compound; symmetry; system; method; atomic volume [Å³ per atom]; lab value
RbPrB12O; Imm2; spin-restricted; r2SCAN; 11; -
Pd13Hg3; Amm2; -; r2SCAN; 16; -
Ti2InN; P63/mmc; -; PBEsol; 14; -
In3AlP4; P-43m; -; HSEsol; 24; -
Ta44MnB90; C2/m; -; PBEsol; 9; -
tellurium(IV) fluoride (TeF4); P212121; -; r2SCAN+rVV10; 14; volume = 16.07 Å³/atom (diffraction)
Nb6C5; Pmmm; -; r2SCAN; 12; Nb6C5 (C2/m): volume = 12.00 Å³/atom (diffraction)
ScZr2N; P63/mmc; -; PBEsol; 18; -
Sr2Ag3In; Cm; -; r2SCAN; 27; -
RbSb; P21/c; -; r2SCAN+rVV10; 41; volume = 41.24 Å³/atom (293 K, diffraction)
Mg8SnGe7As12P4; P1; -; r2SCANh; 24; -
ZnGaPS; Pmm2; -; r2SCAN+rVV10; 20; -
InSi2Bi; I-42d; -; r2SCAN+rVV10; 29; -
lead zirconate titanate 50/50 (Pb2ZrTiO6); I4mm; -; HSE06; 14; -
zinc blende scandium monophosphide; -; -; r2SCAN; 26; ScP (Fm-3m): volume = 18.74 Å³/atom (diffraction)
Ca24CuMg7O32; Fmmm; -; r2SCAN0; 13; -
schafarzikite-type NiSb2O4; -; -; r2SCAN+U+rVV10; 15; volume = 14.79 Å³/atom (diffraction)
Mg2SnGeN4; Pmn21; -; r2SCAN+rVV10; 13; -
La5Te7; P-1; -; r2SCAN+rVV10; 39; -
kesterite AgCuZnSnSe4; -; -; r2SCAN+rVV10; 24; -
yttrium sulphate (Y2(SO4)3); R-3c; -; r2SCAN; 17; Y2(SO4)3 (Pbcn): volume = 15.91 Å³/atom (diffraction)
YZrN2; R-3m; -; PBEsol; 13; -
Nb3Sb2Te5; I-43m; -; r2SCAN+rVV10; 24; -
K2Na2Gd4Nb2O13; C2/c; -; r2SCAN; 15; volume = 14.74 Å³/atom (294 K, diffraction)